PET-MAD-S 1.6 (machine-learned potential) predicts that Li2Be2AsSb (P-6m2) has an atomic volume of 18 Å³ per atom.

DFT (PBEsol) gives HfNiGeSi (Pm) (+2.4% biaxial strain in the (001) plane) an atomic volume of 16 Å³ per atom.

rev-vdW-DF2 predicts that HfMoS$_3$Te (#156) has an atomic volume of 21 Å³ per atom.

rev-vdW-DF2 gives Fe$_3$SSe$_2$ (#129) (-1.6% biaxial strain in the (001) plane) an atomic volume of 17 Å³ per atom.

r2SCAN meta-GGA gives Mg$_3$SnSe$_2$Te$_2$ (#47) an atomic volume of 25 Å³ per atom.

PBE+D3(BJ) gives CuBiNF (#156) an atomic volume of 15 Å³ per atom.

DFT (PBEsol) predicts that Co$_2$Cu intermetallic (#164) (+2% biaxial strain in the (0001) plane) has an atomic volume of 11 Å³ per atom.

PET-MAD-S 1.6 (machine-learned potential) predicts that copper bismuth oxide (CuBiO$_2$) (#71) (-1.5% biaxial strain in the (010) plane) has an atomic volume of 16 Å³ per atom.

EAM (force field) gives AlCu intermetallic (#2) an atomic volume of 13 Å³ per atom. In experiments on AlCu (C2/m), the volume is 14.03 Å³/atom (diffraction).

CHGNet 0.3.0+D3(BJ) (machine-learned potential) gives MgPbGe$_2$N$_4$ (#8) an atomic volume of 14 Å³ per atom.

DFT-LDA predicts that potassium tin arsenide (KSnAs) (#194) has an atomic volume of 31 Å³ per atom. Experiment gives KSnAs (P63mc) a volume of 31.21 Å³/atom (diffraction).

r2SCAN+rVV10 gives Li$_2$AgAl intermetallic (#225) an atomic volume of 15 Å³ per atom. In the lab, Li2AgAl (F-43m) shows a volume of 16.00 Å³/atom (diffraction).